Q: What does r2SCAN+rVV10 give for ordered Hg$_{0.25}$Cd$_{0.75}$Te in P$\bar{4}$m2, tetragonal?
A: The bulk modulus B is 43 GPa.

Task: estimate the DD-RSH-CAM with spin-orbit coupling result for SnO in Cmce.
Answer: calculated energy by which the lowest direct gap exceeds the band gap with the DD-RSH-CAM functional 0.31 eV

Task: estimate the HSE06 with spin-orbit coupling where it matters, averaged at 300 K, over all directions result for alpha-dysprosium(III) sulfide (remark: without spin-orbit coupling).
Answer: avg. m$_{h}$* at the HSE06 level 0.69 m₀

Q: What does a Pourbaix diagram (r2SCAN, with tabulated energies of ions and oxides) give for Ti$_{2}$GaC MAX phase (pH: 7)?
A: The thermodynamic driving force for aqueous decomposition at pH 7 and a potential of 0 V is 1.80 eV atom⁻¹, the proportion of atoms other than O and H forming aqueous or gaseous species at 0 V and pH 7 is 25 % and the volume of oxygen-bearing solid decomposition products relative to the original volume at 0 V and pH 7 is 1.6.

Task: estimate the r²SCAN result for the (010) facet of Mn$_{5}$Ga$_{3}$ in Cmmm, orthorhombic.
Answer: E$_{surf}$ 1.38 J/m²

Task: estimate the r²SCAN result for the (100) surface of CaHg3Sn in Pm-3m.
Answer: E$_{surf}$ 0.45 J/m²

Task: estimate the r²SCAN result for Ba$_{2}$LuO$_{4}$ in I4/mmm, tetragonal.
Answer: bulk modulus B 97 GPa

Task: estimate the r²SCAN result for Ta$_{3}$W$_{6}$Mo in P2$_{1}$/m, monoclinic.
Answer: bulk modulus B 280 GPa

Task: estimate the r2SCAN+rVV10 result for the (20$\bar{1}$) facet of Tb$_{5}$Se$_{6}$ in C2/m, monoclinic.
Answer: E$_{surf}$ 0.74 J/m²

Q: What does r²SCAN give for TiSn$_{4}$O$_{10}$ in P$\bar{1}$, triclinic?
A: The mass density is 6.43 g/cc, the energy relative to competing phases is 21 meV atom⁻¹ and the E$_{coh}$ is 5.21 eV atom⁻¹.

Q: What does r²SCAN give for the (20$\bar{1}$) facet of La$_{4}$Zn$_{2}$N in C2/m, monoclinic?
A: The r²SCAN ΔE$_{ads}$(N) is -2.60 eV.

Q: What does r²SCAN give for Hf15PtC8N8 in P1?
A: The bulk modulus B is 245 GPa.

Q: What does r2SCAN+rVV10 give for BiGeTe3 in P-31m?
A: The mass density is 6.45 g/cc, the energy relative to competing phases is -27 meV atom⁻¹ and the E$_{coh}$ is 2.99 eV atom⁻¹.

Q: What does r2SCAN+rVV10 give for ordered Zr$_{0.25}$Ti$_{0.75}$N in Pm$\bar{3}$m, cubic?
A: The G is 187 GPa and the elastic modulus (E) is 461 GPa.

Task: estimate the r²SCAN result for LaLuIr$_{4}$ in F$\bar{4}$3m, cubic.
Answer: ΔH$_{f}$ -0.78 eV atom⁻¹

Task: estimate the HSE06 result for Na8Tl7Ni8GaF48 in P312.
Answer: ΔH$_{f}$ -2.35 eV atom⁻¹

Q: What does r²SCAN give for the (150) facet of La$_{9}$In$_{4}$ in I4/m, tetragonal?
A: The E$_{surf}$ is 0.86 J/m².

Q: What does a hydrogen-like model (on r2SCAN+rVV10's band mass) give for interstitial Cl in GaGe2Sb in I-42d (remark: a hydrogen-like estimate)?
A: The depth of the donor charge transition level from the CBM is 0.00 eV and the energy separation between the deepest defect level and the nearest band edge is 0.00 eV.

Q: What does HSE06 give for ordered inverse spinel magnesium orthotitanate?
A: The calculated minimum direct energy gap is 5.24 eV.

Task: estimate the r²SCAN result for DyMg$_{2}$In$_{3}$ in Cmmm, orthorhombic.
Answer: mass density 6.58 g/cc, energy relative to competing phases 15 meV atom⁻¹ and density of states at the Fermi level 0.37 per eV per atom

Task: estimate the r2SCAN+U result for Ni$_{7}$UO$_{2}$(BO$_{4}$)$_{2}$(BO$_{3}$)$_{2}$ in Pnnm, orthorhombic.
Answer: bulk modulus B 179 GPa

Task: estimate the r2SCAN+U result for Mg$_{2}$Ga$_{2}$Ti$_{2}$O$_{9}$ in Cc, monoclinic (spin-paired calculation).
Answer: mass density 4.73 g/cc

Q: What does r²SCAN give for the (110) facet of Co$_{3}$Al$_{2}$Si in P4/mmm, tetragonal?
A: The E$_{surf}$ is 2.07 J/m².

Q: What does r2SCAN+rVV10 give for Sc$_{3}$InS$_{6}$ in R3, rhombohedral?
A: The average volume per atom is 21.2 Å³/atom.

Task: estimate the r²SCAN result for the (001) facet of Lu$_{17}$Al$_{6}$VO$_{36}$ in P1, triclinic (remark: may be polar).
Answer: E$_{surf}$ 1.58 J/m²

Task: estimate the HSE06 result for Y4In2O in P21/m.
Answer: calculated band gap E$_{g}$ 0.00 eV

Q: What does r²SCAN give for Fe$_{4}$Co$_{8}$Ga$_{3}$Si in R$\bar{3}$m, rhombohedral?
A: The maximum on-site magnetic moment is 2.97 Bohr magnetons, the magnetisation μ$_{0M}$ is 1.37 T, the Fermi-level spin polarization magnitude is 51 % and the min(E$_{non}$-FM) − E$_{FM}$ is 94 meV per magnetic atom.

Q: What does derived from HSE06, and from the study of doping limits (r2SCAN, against HSE06's band edges) give for CaZn$_{2}$Sb$_{2}$ in P$\bar{3}$m1, trigonal?
A: The energy span from the hole-doping limit to the electron-doping limit is 1.24 eV.

Q: What does r2SCAN+rVV10 give for Sn5Te6 in C2/m (elements: metals)?
A: The minimum swap energy ΔE$_{swap}$ over pairs of unlike atoms is 1.35 eV.

Q: What does HSE06 give for CuZn$_{2}$AlSe$_{4}$ in I$\bar{4}$2m, tetragonal?
A: The calculated minimum direct energy gap is 2.25 eV.

Q: What does r2SCAN+rVV10 give for thallium carbonate in C2/m, monoclinic?
A: The magnetic moment is 0.00 μ_B/atom.

Q: What does r²SCAN give for Cu$_{4}$AuZn in C2/m, monoclinic?
A: The magnetic moment is 0.00 μ_B/atom.